Simulation summary

1. rocksalt scandium(III) nitride: r²SCAN+SOC theoretical smallest direct gap 1.224 eV; vs expt.: smallest direct gap = 2.1 eV (rock-salt)
2. monoclinic MoCrO6 (space group Pm, monoclinic): HSE06 theoretical smallest direct gap 3.734 eV
3. orthorhombic OsSnSe (space group Pmn2_1, orthorhombic): GW (G₀W₀@PBE) theoretical smallest direct gap 1.185 eV
4. CuPt-ordered InGaP2: LDA theoretical smallest direct gap 0.715 eV; vs expt.: band gap = 1.85 eV (CuPt-ordered, 298 K, ordered alloy, smallest gap observed)
5. SnGeO4 (space group P21/c): GW (G₀W₀@PBE) theoretical smallest direct gap 1.990 eV
6. monoclinic Y2Al3BN6 (space group Cm, monoclinic), on the lattice of In2Al3BN6: GLLB-SC theoretical smallest direct gap 3.959 eV
7. MgO (magnesium monoxide): PBE+D3 theoretical smallest direct gap 4.682 eV; vs expt.: band gap = 7.77 eV
8. hexagonal-diamond germanium (space group P6_3/mmc, hexagonal), at 3 GPa: r²SCAN theoretical smallest direct gap 0.205 eV
9. tetragonal ScZnAlC2 (space group P-4m2, tetragonal), at 12 GPa: LDA theoretical smallest direct gap 0.416 eV
10. trigonal Ge2Y2O5 (space group P-3m1, trigonal): LDA theoretical smallest direct gap 0.772 eV
11. B20 RuGe (space group P2_13, cubic), at 1.5 GPa: PBE0@PBE (remark: doubtful: the step to a band edge, which was taken from another method's bands, may not hold here) theoretical smallest direct gap 0.870 eV; vs expt.: RuGe (B20 cubic, P213) at ambient pressure: band gap = 0.15 eV (ceramic, electrical resistivity)
12. monoclinic HfZrS2Se2 (space group Pm, monoclinic), +2.4% uniaxial strain along [010]: PBE+D3(BJ) theoretical smallest direct gap 0.629 eV
13. InAl5P6 (space group P3m1), on the lattice of InAl5As6: LDA theoretical smallest direct gap 1.329 eV
14. cubic Pb2AlBiO6 (space group Fm-3m, cubic), at 8 GPa: HSE06@PBE theoretical smallest direct gap 2.219 eV
15. Ge3Si3N8 (space group Pm), +3% shear strain between [100] and [010]: PBE0@PBE theoretical smallest direct gap 5.627 eV
16. 10H-ZnS (space group P63mc), -1.6% biaxial strain in the (0001) plane: LDA theoretical smallest direct gap 2.263 eV; vs expt.: unstrained ZnS (β, F-43m): band gap = 3.66 eV
17. Janus SnSSe (space group P3m1), +1% biaxial strain in the (0001) plane, other dimensions held: PBEsol+D3(BJ) theoretical smallest direct gap 0.920 eV
18. La3Y3TaNbSe14 (space group P1): HSE06@PBE theoretical smallest direct gap 1.649 eV
19. orthorhombic YInAl2N4 (space group Pmmm, orthorhombic), at 7.5 GPa: HSE06@PBE theoretical smallest direct gap 2.663 eV
20. CdHgTe2 (space group P3m1), at 2 GPa: PBE (remark: doubtful: the gap is so narrow that the bands may be crossed or inverted) theoretical smallest direct gap 0.031 eV
21. orthorhombic Ga2AlN3 (space group Immm, orthorhombic), +1% uniaxial strain along [001]: HSE06@PBE theoretical smallest direct gap 2.469 eV; vs expt.: Ga2AlN3 (alloy, P63mc): band gap = 4.09 eV (film, photoluminescence peak)
22. tetragonal rutile tin(IV) oxide: GW (G₀W₀@PBE) theoretical smallest direct gap 2.075 eV; vs expt.: band gap = 3.6 eV (tetragonal)
23. BiSbSe2Te (space group R3m): GLLB-SC theoretical smallest direct gap 0.229 eV; vs expt.: BiSbSe2Te (tetradymite solid solution, R-3m): band gap = 0.3 eV (77 K, scanning tunneling spectroscopy)
24. rhombohedral Sc2InGaO6 (space group R3, rhombohedral): HSEsol theoretical smallest direct gap 4.803 eV
25. hexagonal tripotassium antimonide: GW (G₀W₀@PBE) theoretical smallest direct gap 0.749 eV; vs expt.: band gap = 1.1 eV (hexagonal, n-type photocathode)
26. B1 magnesium monosulfide: HSE06@PBE theoretical smallest direct gap 4.744 eV
27. tetragonal Sr2TiSnO6 (space group P4/mmm, tetragonal): vdW-DF-C09 theoretical smallest direct gap 2.357 eV
28. cubic RbAlO2 (rubidium aluminate) (space group Fd-3m, cubic), +2.4% biaxial strain in the (001) plane, other dimensions held: PW91 theoretical smallest direct gap 3.256 eV
29. Sr2ZrSnO6 (space group I4/m), -2.4% biaxial strain in the (100) plane, other dimensions held: HSE06@PBE theoretical smallest direct gap 6.501 eV
30. GeSi2 (space group C2/m), -3% uniaxial strain along [100]: HSE06@PBE theoretical smallest direct gap 0.775 eV
31. GaAl2B2As5 (space group Imm2), -2% uniaxial strain along [100]: HSE06 theoretical smallest direct gap 1.123 eV
32. CaSnO3 (space group Amm2): GW (G₀W₀@PBE) theoretical smallest direct gap 4.329 eV